- Al5 Co1 Mn4 (No. 123), (110) surface plane, 7.8 Å thick film: r2SCAN meta-GGA net magnetization 1.4 Bohr magnetons per atom
- Co4 Fe3 Mn5 Si2 Sn2 (No. 121): HSE03 net magnetization 2.1 Bohr magnetons per atom
- MnCoGe (P-62m), (10-10) surface, 21.0 Å film: DFT (PBEsol) net magnetization 1.3 Bohr magnetons per atom
- BaSr2Fe2O6 (I4/mmm), (101) surface, 7.6 Å film: HISS (remark: not the ground state) net magnetization 0.9 Bohr magnetons per atom
- Co (No. 191), (0001) surface plane, 8.0 Å thick film: DFT (PBEsol) net magnetization 1.7 Bohr magnetons per atom
- Co3PtNi3 (P63/m): r²SCAN+rVV10 net magnetization 1.2 Bohr magnetons per atom
- Ag3 Co4 Ir1 (No. 156), (11-20) surface plane, 4.0 Å thick film: r²SCAN+rVV10 net magnetization 1.1 Bohr magnetons per atom
- Co1 Fe2 (No. 187), (11-20) surface plane, 7.3 Å thick film: DFT (PBEsol) (remark: doubtful: the cells may differ in a second way, such as a distortion that only some of them made, so their differences needn't come from the stated change) net magnetization 1.4 Bohr magnetons per atom
- Bi2 Li3 Tb1 (No. 164), (11-20) surface plane, 9.2 Å thick film: DFT (PBEsol) net magnetization 1.0 Bohr magnetons per atom
- Co2Pd2Ni (R3m), (11-20) surface, 5.2 Å film: r2SCAN meta-GGA net magnetization 1.0 Bohr magnetons per atom
- Fe4 Sc1 Si2 (No. 136): DFT-LDA net magnetization 0.4 Bohr magnetons per atom
- TiMnRuSn (F-43m), (110) surface, 6.5 Å film: MVS (remark: doubtful) net magnetization 0.8 Bohr magnetons per atom
- MnCo4Ni2 (Cm): r2SCAN meta-GGA net magnetization 1.7 Bohr magnetons per atom
- Pt5In, (010) film, about 8 Å thick ({110} on the underlying cubic axes), with Rh for the outermost Pt: HISS (remark: doubtful) net magnetization 0.6 Bohr magnetons per atom
- Co3 Fe1 Sc4 (No. 139), (100) surface plane, 4.3 Å thick film: DFT (PBEsol) net magnetization 0.3 Bohr magnetons per atom
- Mn1 Sb1 Ti1 (No. 62): BEEF-vdW (remark: doubtful) net magnetization 0.7 Bohr magnetons per atom
- Ru2IrCo (P-6m2), (11-20) surface, 6.7 Å film: r2SCAN meta-GGA net magnetization 0.9 Bohr magnetons per atom
- Ir1 La1 O6 Sb1 (No. 149), (11-20) surface plane, 5.3 Å thick film: DFT (PBEsol) net magnetization 0.1 Bohr magnetons per atom
- O7 Sc2 V2 (No. 12), (010) surface plane, 4.4 Å thick film: r2SCAN meta-GGA net magnetization 0.2 Bohr magnetons per atom
- Ba2 Mn1 O6 Zr1 (No. 225): WC (remark: not the ground state) net magnetization 0.3 Bohr magnetons per atom
- Co1 Ti4 Zn3 (No. 123), (110) surface plane, 4.3 Å thick film: HSE06 hybrid DFT net magnetization 0.5 Bohr magnetons per atom
- Al8 Fe1 Rh2 (No. 71), (001) surface plane, 10.7 Å thick film: r²SCAN+rVV10 (remark: not the ground state) net magnetization 0.1 Bohr magnetons per atom
- Co2 Sb2 Sr1 (No. 139): DFT (PBEsol) net magnetization 0.3 Bohr magnetons per atom
- NiBi2F8 (C2/m), sheet, 2 layers: BEEF-vdW (remark: not the ground state) net magnetization 0.2 Bohr magnetons per atom
- hexagonal FeGe (No. 191): DFT (PBEsol) net magnetization 0.6 Bohr magnetons per atom [experimental value: FeGe (cubic B20, P213): saturation moment per atom = 0.5 μB]
- Cs1 Cu1 F3 (No. 127), (101) surface plane, 6.7 Å thick film: DFT (PBEsol) net magnetization 0.0 Bohr magnetons per atom
- Ga1 Mn2 Mo1 (No. 123), (110) surface plane, 4.2 Å thick film: WC (remark: doubtful) net magnetization 1.2 Bohr magnetons per atom
- Ni1 Pd4 Pt4 (No. 139): r2SCAN meta-GGA net magnetization 0.5 Bohr magnetons per atom
- MnSi2, (001) film, about 15 Å thick, with Sn for the outermost Si: DFT (PBEsol) net magnetization 0.1 Bohr magnetons per atom
- Al2 O5 V1 (No. 63), (001) surface plane, 14.3 Å thick film: N12 net magnetization 0.1 Bohr magnetons per atom
- B2 Co1 Cr2 (No. 127): DFT (PBEsol) net magnetization 0.1 Bohr magnetons per atom
- ordered La3MnIn0.5Ga0.5S7 (No. 143): r²SCAN+rVV10 (remark: not the ground state) net magnetization 0.4 Bohr magnetons per atom